First-principles data

Compound & Symmetry & System & expt. & Theory & Remark & Result \\
\hline
Al1 As3 Ga1 In1 & P3m1 & (11-20) slab, 4.1-Å-thick slab & - & HSE06@PBE & - & computed minimum direct band gap 2.415 eV \\
Cs1 O6 Os2 & I4$_1$/amd & Cl at the O position, 1 out of 24 & - & MACE-MPA-0 (machine-learned potential) & - & energy of substitution 0.99 eV \\
BaPbSn2O6 & Amm2 & - & - & r2SCAN+D3(BJ) & - & computed largest eigenvalue gap in the neighborhood of the Fermi level 1.824 eV; computed HOMO-LUMO energy gap ΔE$_{HL}$ 1.824 eV \\
Si6 Ta2 V1 & C222 & - & - & PBEsol & - & volume per atom 13.8 A^3/atom \\
C3 Ge1 Si4 & P-43m & - & - & r2SCAN+D3(BJ) & doubtful & average DOS within approximately ±0.4 eV of the Fermi level 0.089 states/eV per atom \\
Pd2SeTe & P-6m2 & (11-20) surface, 8.1 Å film & - & PBE & - & nearest-neighbor distance averaged over all atoms 2.626 Å; film thickness (nucleus to nucleus) 6.323 Å; minimum nearest-neighbour distance 2.536 Å \\
HgZnTe2 & R3m & Sb substituting for Zn, 1 in 7 & - & r2SCAN & - & length of lattice vector a 4.562 Å; cell length c 22.03 Å; mean distance between the dopant and its 4 nearest neighbours 2.999 Å; lattice volume change on a per-atom basis 3.727 % \\
fcc Ti & - & - & Ti (P63/mmc): volume = 17.66 Å³/atom (diffraction) & PBE & - & volume per atom 17.3 A^3/atom \\
corundum-type In$_2$O$_3$ & R-3c & (0001) slab, 9.7-Å-thick slab & In2O3 (Ia-3): electron affinity = 4.45 eV & PBEsol & - & electron affinity χ 5.14 eV \\
Na1 S2 Y1 & R-3m & neutral Na monovacancy, periodic cell with 28 atoms & Na1 S2 Y1 (R-3m): band gap = 4.01 eV (doped, band edge in photoluminescence excitation) & PBEsol & - & computed largest eigenvalue gap in the neighborhood of the Fermi level 2.217 eV; computed HOMO-LUMO energy gap ΔE$_{HL}$ 0.000 eV \\
Cu5 S4 Te2 Zn1 & P3m1 & - & - & LDA & - & average DOS within approximately ±0.4 eV of the Fermi level 0.405 states/eV per atom \\
In2Ga2P3As & Pmm2 & - & - & r2SCAN & doubtful & ε$_s$ 12.9 \\
TiO$_2$-II & - & Ga at the Ti position, with 25% gallium & - & PBE0 & - & computed HOMO-LUMO energy gap ΔE$_{HL}$ 2.158 eV; total spin magnetic moment of the cell 1 μB; largest on-site spin moment 0.425 μB \\
Fe1 Mn1 & P4/mmm & (101) slab, 5.9-Å-thick slab & - & MEAM (force field) & - & surface formation energy 1.65 J/m2 \\
Ge1 Si1 Sn2 & C2/m & (001) slab, 15.0 Å layer with hydrogen surface passivation & - & PBE & - & IP 4.44 eV \\
Bi1 O4 P1 & Cmcm & (100) slab, 10.5-Å-thick slab & bulk Bi1 O4 P1 (P21/c): band gap = 4.49 eV (powder, diffuse reflectance) & WC & - & computed band gap 3.18 eV \\
C1 Si2 & P3m1 & neutral C monovacancy (site 2 of 2), periodic cell with 24 atoms & - & PBE & - & average DOS within approximately ±0.4 eV of the Fermi level 0.296 states/eV per atom \\
Ge1 Hf2 O8 Si1 & I-4m2 & N at the O position (next to 1 Si), with 12.5% nitrogen & - & vdW-DF & - & total spin magnetic moment of the cell 1 μB; largest on-site spin moment 0.813 μB \\
Ge1 N2 Zn1 & R3m & Sb at the Ge position, 1 out of 7 & - & PBEsol & doubtful: the moment doesn't fit the electron count, so bands are partly filled on this k-mesh & total spin magnetic moment of the cell 0.778 μB; largest on-site spin moment 0.120 μB \\
Mo2SSe3 & P-6m2 & Bi substituting for Mo (site 1 of 3), 1 in 12 & - & r2SCAN+rVV10 & doubtful: it includes the strain energy of another functional's geometry & energy of substitution 4.98 eV \\
AgInSn & Amm2 & - & - & PBEsol & - & mean carrier speed at the Fermi energy 11.09 10⁵ m/s \\
Cd2 S1 Se1 & P3m1 & (11-20) slab, 6.4-Å-thick slab & - & PBE & - & electron affinity χ 4.11 eV \\
C1 Ca2 Si3 & R32 & Cl at the C position, 1 out of 4 & - & PBEsol+D3(BJ) & - & average DOS within approximately ±0.4 eV of the Fermi level 0.345 states/eV per atom \\
Hf1 S3 Se1 Sn1 & - & ultrathin sheet & - & PBEsol & - & nearest-neighbor distance averaged over all atoms 2.567 Å; geometric thickness (center to center of the outermost atoms) 3.295 Å; length of lattice vector a 7.256 Å; lattice parameter b 12.81 Å; average distance from Se to its 3 nearest neighbors 2.681 Å; average distance from S to its 3 nearest neighbors 2.563 Å \\
Be3 Cd1 S2 Te2 & R3m & (11-20) slab, 9.8-Å-thick slab & - & PBE & - & surface formation energy 0.21 J/m2 \\
W & - & (111) slab, 6.4-Å-thick slab & W (Im-3m): mean surface energy = 2.8 J/m² (crystal-vapor) & r2SCAN & - & surface formation energy 3.98 J/m2 \\
wurtzite ZnTe & P63mc & (11-20) surface, 6.5 Å film & ZnTe (F-43m): surface energy = 0.56 J/m² ((110) face, fracture energy, fracture experiments) & MACE-MPA-0+D3(BJ) (machine-learned potential) & - & surface formation energy 0.38 J/m2 \\
Fe2 Ga1 N3 & Imm2 & (010) slab, 18.9-Å-thick slab & - & PBE & doubtful & nearest-neighbor distance averaged over all atoms 1.829 Å; film thickness (nucleus to nucleus) 17.81 Å; minimum nearest-neighbour distance 1.713 Å \\
S1 Se1 Zn2 & R3m & (11-20) slab, 5.8-Å-thick slab & - & LDA & - & electron affinity χ 3.79 eV \\
Si3SnGe2 & Cm & - & - & r2SCAN & doubtful: it includes the strain energy of another functional's geometry & formation enthalpy 0.09 eV atom⁻¹ \\
Hf2ZrN2 & R-3m & Ti substituting for Zr, 25% Ti & - & LDA & - & average DOS within approximately ±0.4 eV of the Fermi level 0.468 states/eV per atom \\
Al6 Nb1 Ta1 & Cmmm & neutral Ta antisite on the Al site (site 2 of 3), periodic cell with 32 atoms & - & PBEsol & - & avg. 1NN radial relaxation around the defect (+ outward, − inward) 0.001 Å; largest host-atom relaxation distance 0.045 Å \\